Computed values

Sc2MoAl2Ga (space group C2/m) / r²SCAN / density ρ: 4.811 g/cm^3 / average nearest-neighbor distance ⟨dNN⟩: 2.794 angstrom / unit cell dimension a: 9.205 angstrom / b lattice parameter: 5.336 angstrom / lattice constant c: 5.333 angstrom / β angle of the conventional unit cell: 125.3 °
InNiSn (space group F-43m) / WC / average volume per atom: 19 Å³/atom
BeCd3Se4 (space group P-43m) / r²SCAN / low-frequency dielectric constant: 10
IrPS (space group P213), +3.6% uniaxial strain along [001], other dimensions held / PBEsol / E_strain: 25.66 meV atom⁻¹ / tension-positive uniaxial stress: 14.66 GPa
Sn2GeSi (space group P3m1) / PBEsol / lowest Γ-point phonon frequency excluding acoustic modes (imaginary reported as negative): 29.20 1/cm
KRbAg2ZrTe4 (space group P2) / HSE06 / average volume per atom: 35 Å³/atom
MnGaSi (space group I4/mmm), -2% biaxial strain parallel to (001) / PBEsol / mean density of states in a window of roughly ±0.2 eV centred on EF: 0.716 states/eV per atom / E_strain: 10.21 meV atom⁻¹ / direction-averaged in-plane stress σip (positive for tension): -6.523 GPa
BiSbSe3 (space group P2/m) / PET-MAD-S 1.6+D3(BJ) (machine-learned potential) / E_form: -0.4 eV per atom
Hf3Pt2 (space group P-3m1) / AM05 / mean density of states in a window of roughly ±0.2 eV centred on EF: 0.959 states/eV per atom
SrCa2N2 (space group P-3m1) / r²SCAN / computed band-gap energy: 2.1 eV
AgCuAl4 (space group P3m1) / HSE03 (remark: doubtful) / mean density of states in a window of roughly ±0.2 eV centred on EF: 0.249 states/eV per atom
La3O2S (space group P-3m1), using the La3N2S cell parameters / r2SCAN+rVV10+SOC / mean density of states in a window of roughly ±0.2 eV centred on EF: 0.429 states/eV per atom
B1 sodium hydride / LDA / bulk modulus B: 28 GPa; vs observed: bulk modulus = 19.4 GPa (powder, high-pressure X-ray diffraction)
Sn3As4 (space group P-43m) / r²SCAN / unit cell dimension a: 5.815 angstrom / density ρ: 5.539 g/cm^3 / average nearest-neighbor distance ⟨dNN⟩: 2.653 angstrom
TaRuNiAl (space group F-43m) / PBEsol / E_form: -0.5 eV per atom
NaPt2Se3 (space group R-3m) / PET-OMat-S (machine-learned potential) (remark: without LO-TO splitting) / highest optical phonon frequency at Γ: 220 1/cm